How well do first-principles methods describe K2NaV5O14·5H2O (P-1)?

### Volume
| source | value | notes |
|---|---|---|
| r²SCAN | 11.37 Å³/atom | calculated |
| expt. | 11.33 Å³/atom | 298 K, diffraction |
| expt. | 11.23 Å³/atom | 293 K, diffraction |